Crystal, Symmetry, experiment, Method, Volume [Å³/atom]
3R-silver nickelate, -, volume = 11.45 Å³/atom (diffraction), PBE, 12
LiB3, I4/mcm, -, r2SCAN, 9